Q: What does DFT-LDA give for L10 NiFe (+1% biaxial strain parallel to (110))?
A: The volume is 10 Å³ per atom.
Measurements on unstrained NiFe (P4/mmm) find a volume of 11.49 Å³/atom (diffraction).

Q: What does RPBE give for niobium pentoxide (Nb2O5) (I4/mmm, #139)?
A: The volume is 19 Å³ per atom.
In experiments on Nb2O5 (C2/c), the volume is 11.91 Å³/atom (diffraction).

Q: What does DFT (PBEsol) give for Cs4Ge3S3 (Fmm2, #42) (under 0.5 GPa)?
A: The volume is 34 Å³ per atom.

Q: What does DFT (PBEsol) give for Ru2Co2NiSi10 (Cm, #8) (+3% biaxial strain parallel to (001))?
A: The volume is 14 Å³ per atom.

Q: What does PET-OMat-S (machine-learned potential) give for Ni9Al3C (P4/mmm, #123) (-1.2% biaxial strain parallel to (001))?
A: The volume is 11 Å³ per atom.

Q: What does SevenNet-l3i5 (machine-learned potential) give for TiCrAlC (P3m1, #156) (under 2 GPa)?
A: The volume is 12 Å³ per atom.

Q: What does PET-MAD-S 1.6 (machine-learned potential) give for TaVO5 (C2/m, #12)?
A: The volume is 13 Å³ per atom.
Measurements on TaVO5 (Pnma) find a volume of 16.19 Å³/atom (diffraction).

Q: What does DFT (PBE) give for CaSc2Si2 (P4mm)?
A: The volume is 30 Å³ per atom.

Q: What does DFT-LDA give for Au4C3 (R-3m, #166)?
A: The volume is 14 Å³ per atom.

Task: estimate the SevenNet-0 (machine-learned potential) result for Fe4Ni (R-3m, #166).
Answer: volume 11 Å³ per atom

Q: What does DFT (PBEsol) give for rocksalt lead sulfide (under 4 GPa)?
A: The volume is 24 Å³ per atom.
In experiments on PbS (Fm-3m) at ambient pressure, the volume is 26.15 Å³/atom (diffraction).

Task: estimate the PBE+D3 result for HgBa2CuO4 (P4/mmm, #123).
Answer: volume 19 Å³ per atom

Task: estimate the vdW-DF-cx result for WCrO6 (P4/mmm, #123) (under 3 GPa) (remark: doubtful).
Answer: volume 13 Å³ per atom

Task: estimate the DFT (PBEsol) result for Sn3Ge4Si5 (P3m1, #156) (-1.5% biaxial strain parallel to (0001)).
Answer: volume 24 Å³ per atom

Task: estimate the SevenNet-l3i5 (machine-learned potential) result for Th2Ag (I4/mcm).
Answer: volume 28 Å³ per atom
Experimentally, it has a volume of 28.06 Å³/atom (diffraction).

Task: estimate the rev-vdW-DF2 result for TiSiP2I2 (Pm, #6) (under 0.5 GPa).
Answer: volume 25 Å³ per atom

Q: What does revPBE+D3 give for GaInPSb (R3m, #160) ([0001] axis strained uniaxially by -0.8%)?
A: The volume is 27 Å³ per atom.

Task: estimate the LAK result for rocksalt magnesium oxide (+1.5% biaxial strain parallel to (111)).
Answer: volume 9 Å³ per atom
In experiments on unstrained MgO (Fm-3m), the volume is 9.35 Å³/atom (300 K, diffraction).

Q: What does DFT-LDA give for InAl2Sb3 (I-4m2, #119)?
A: The volume is 30 Å³ per atom.

Task: estimate the DFT (PBE) result for beta-manganese pyrovanadate (C2/m, #12) ([010] axis strained uniaxially by -2.4%).
Answer: volume 13 Å³ per atom
In the lab, unstrained Mn2V2O7 (C2/m) shows a volume of 12.85 Å³/atom (diffraction).

Q: What does PET-OMAD-S (machine-learned potential) give for hunchunite (Au2Pb) (+0.8% biaxial strain parallel to (001))?
A: The volume is 21 Å³ per atom.
As measured, unstrained Au2Pb (Fd-3m) has a volume of 20.75 Å³/atom (diffraction).

Task: estimate the PET-MAD-S 1.6+D3(BJ) (machine-learned potential) result for C3Si3N8 (R-3m, #166).
Answer: volume 7 Å³ per atom

Task: estimate the PET-OMat-S (machine-learned potential) result for RbAgO (I4/mmm) (-1.5% biaxial strain in the (100) plane).
Answer: volume 25 Å³ per atom
In the lab, unstrained RbAgO (I4/mmm) shows a volume of 23.74 Å³/atom (diffraction).

Q: What does MACE-MPA-0 (machine-learned potential) give for Zr5Te2Se2 (C2/m, #12) (+2% biaxial strain parallel to (100))?
A: The volume is 24 Å³ per atom.

Task: estimate the PET-OMat-S (machine-learned potential) result for Co3Cu3Al2 (R-3m, #166).
Answer: volume 12 Å³ per atom

Q: What does vdW-DF-cx give for Ti2NbN3 (Fmmm, #69)?
A: The volume is 10 Å³ per atom.

Task: estimate the DFT (PBEsol) result for delafossite PdCoO2 (R-3m, #166).
Answer: volume 10 Å³ per atom

Q: What does MACE-MPA-0 (machine-learned potential) give for normal spinel magnesium aluminate?
A: The volume is 10 Å³ per atom.
In experiments on it, the volume is 9.45 Å³/atom (diffraction).

Q: What does PET-MAD-S 1.6 (machine-learned potential) give for rock-salt GeS (Fm-3m)?
A: The volume is 20 Å³ per atom.
As measured, GeS (Pnma) has a volume of 20.48 Å³/atom (diffraction).

Task: estimate the DFT (PBE) result for FeB-type MnB (Pnma) (+2% uniaxial strain along [100]).
Answer: volume 8 Å³ per atom
Experiment gives unstrained MnB (Pnma) a volume of 8.59 Å³/atom (300 K, diffraction).

Q: What does PET-MAD-S 1.6 (machine-learned potential) give for TiO2 (P6222)?
A: The volume is 20 Å³ per atom.
In the lab, TiO2 (P42/mnm) shows a volume of 10.41 Å³/atom (diffraction).

Q: What does PET-MAD-S 1.6 (machine-learned potential) give for copper indium telluride (CuInTe2) (P4/mmm, #123)?
A: The volume is 25 Å³ per atom.
In experiments on CuInTe2 (I-42d), the volume is 29.33 Å³/atom (diffraction).